DFT results

With DFT-r2SCAN, we obtain for CaWF6 [Fm-3m] a calculated energy gap of 0.00 eV.
With DFT-r2SCAN, we obtain for the (110) surface plane of V2MoAu [P4/mmm] (11.0 Å thick film) an E_vac − E_F of 4.65 eV.
Calculations on TiTaNb [I4mm] with PET-OMAD-S (machine-learned potential) yield an elastic constant C44 of 9.09 GPa, a Poisson's ratio (Hill) of 0.445, an aggregate compressional wave velocity V_P of 3.859 km s⁻¹, a v_t (polycrystal) of 1.211 km s⁻¹ and a Debye temperature from elastic constants of 159.2 K. In the lab, TiTaNb (alloy, Im-3m) shows a Debye temperature of 222 K (calorimetric, T³ term of normal-state heat capacity).
With DFT-r2SCAN, we obtain for the (110) surface of AgBO2 [I-42d] (14.8 Å film) an ionization energy of 5.88 eV.